{"formula": "ZrNbN2", "sg": "P-6m2, hexagonal", "xc": "MACE-MPA-0 (machine-learned potential)", "remark": "without LO-TO splitting", "highest Γ-point phonon frequency [1/cm]": 620}
{"formula": "nitratine (sodium nitrate)", "sg": "R-3c, rhombohedral", "case": "-1% (0001) biaxial strain", "xc": "PET-MAD-S 1.6 (machine-learned potential)", "remark": "without LO-TO splitting", "highest Γ-point phonon frequency [1/cm]": 1370, "measured": "NaNO3 (R-3c): highest zone-centre phonon 1384 cm⁻¹ (powder, film, micro-Raman)"}
{"formula": "Sn3Sb4", "sg": "P6_3/m, hexagonal", "xc": "PET-MAD-S 1.6 (machine-learned potential)", "remark": "without LO-TO splitting", "highest Γ-point phonon frequency [1/cm]": 179}
{"formula": "WVO4", "sg": "Cmmm, orthorhombic", "xc": "MACE-MPA-0 (machine-learned potential)", "remark": "doubtful: it relaxed to a cell whose proportions differ from the given one's by over 8%; without LO-TO splitting", "highest Γ-point phonon frequency [1/cm]": 786}
{"formula": "Sc2InB2N5", "sg": "R-3m, rhombohedral", "xc": "PET-OMat-S (machine-learned potential)", "remark": "without LO-TO splitting", "highest Γ-point phonon frequency [1/cm]": 705}
{"formula": "YScN2", "sg": "I4_1/amd, tetragonal", "xc": "r²SCAN", "remark": "without LO-TO splitting", "highest Γ-point phonon frequency [1/cm]": 495}
{"formula": "cubic ruthenium ditelluride", "xc": "GGA-PBEsol", "remark": "without LO-TO splitting", "highest Γ-point phonon frequency [1/cm]": 235, "measured": "highest zone-centre phonon 247 cm⁻¹ (single crystal, 80 K, far-infrared reflectance peak)"}
{"formula": "In2AlAs2Sb", "sg": "P3m1, trigonal", "case": "-2.4% biaxial (0001) strain at constant perpendicular cell length", "xc": "r²SCAN", "remark": "without LO-TO splitting", "highest Γ-point phonon frequency [1/cm]": 362}
{"formula": "Ba2OBr2", "sg": "Cmmm, orthorhombic", "xc": "SevenNet-0 (machine-learned potential)", "remark": "without LO-TO splitting", "highest Γ-point phonon frequency [1/cm]": 339}
{"formula": "Ti4C3N", "sg": "Pm-3m, cubic", "xc": "SevenNet-0 (machine-learned potential)", "remark": "without LO-TO splitting", "highest Γ-point phonon frequency [1/cm]": 622}
{"formula": "In2PAs", "sg": "P-4m2, tetragonal", "case": "P = 2 GPa", "xc": "rSCAN", "remark": "without LO-TO splitting", "highest Γ-point phonon frequency [1/cm]": 309}
{"formula": "TiSnS4", "sg": "P-3m1", "case": "+0.8% biaxial strain in the (0001) plane", "xc": "PBE+D3(BJ)", "remark": "without LO-TO splitting", "highest Γ-point phonon frequency [1/cm]": 367}
{"formula": "GaAlP2", "sg": "R3m, rhombohedral", "xc": "GGA-PBEsol", "remark": "without LO-TO splitting", "highest Γ-point phonon frequency [1/cm]": 437}
{"formula": "wurtzite gallium(III) arsenide", "case": "+3% biaxial (0001) strain at constant perpendicular cell length", "xc": "GGA-PBE", "remark": "without LO-TO splitting", "highest Γ-point phonon frequency [1/cm]": 232, "measured": "GaAs (P63mc): highest zone-centre phonon 267 cm⁻¹ (nanostructure, Raman scattering at room temperature)"}
{"formula": "NbV", "sg": "Pm-3m, cubic", "xc": "SCAN", "remark": "without LO-TO splitting", "highest Γ-point phonon frequency [1/cm]": 255}
{"formula": "KCuPbN2", "sg": "P-4m2, tetragonal", "xc": "GGA-PBE", "remark": "without LO-TO splitting", "highest Γ-point phonon frequency [1/cm]": 320}
{"formula": "MnFeCo6", "sg": "P4/mmm, tetragonal", "xc": "MEAM (force field)", "remark": "without LO-TO splitting", "highest Γ-point phonon frequency [1/cm]": 274}
{"formula": "AlGaN2", "sg": "P3m1, trigonal", "xc": "GGA-PBE", "remark": "without LO-TO splitting", "highest Γ-point phonon frequency [1/cm]": 684}
{"formula": "NbP (niobium phosphide)", "sg": "I4_1md, tetragonal", "xc": "PET-OMat-S (machine-learned potential)", "remark": "without LO-TO splitting", "highest Γ-point phonon frequency [1/cm]": 365, "measured": "highest zone-centre phonon 389.2 cm⁻¹ (non-centrosymmetric body-centred tetragonal (NbAs type), single crystal, 300 K, polarized micro-Raman)"}
{"formula": "Ti3MoSi4", "sg": "Pmmm, orthorhombic", "case": "-1.5% (010) biaxial strain", "xc": "PET-OMat-S (machine-learned potential)", "remark": "without LO-TO splitting", "highest Γ-point phonon frequency [1/cm]": 429}
{"formula": "HfTiSO", "sg": "P3m1, trigonal", "case": "constrained to the HfZrSO lattice", "xc": "GGA-PBEsol", "remark": "without LO-TO splitting", "highest Γ-point phonon frequency [1/cm]": 326}
{"formula": "ZrPtS4", "case": "ultrathin sheet, uniaxially strained in-plane by +2%, normal to a shortest lattice vector", "xc": "GGA-PBEsol", "remark": "without LO-TO splitting", "highest Γ-point phonon frequency [1/cm]": 327}
{"formula": "AlBNAs", "sg": "R3m, rhombohedral", "case": "-2.25% biaxial (0001) strain at constant perpendicular cell length", "xc": "GGA-PBE", "remark": "without LO-TO splitting", "highest Γ-point phonon frequency [1/cm]": 862}
{"formula": "SrCaSn2O6", "sg": "P4/mmm", "xc": "rigid-ion Morse (force field)", "remark": "without LO-TO splitting", "highest Γ-point phonon frequency [1/cm]": 836}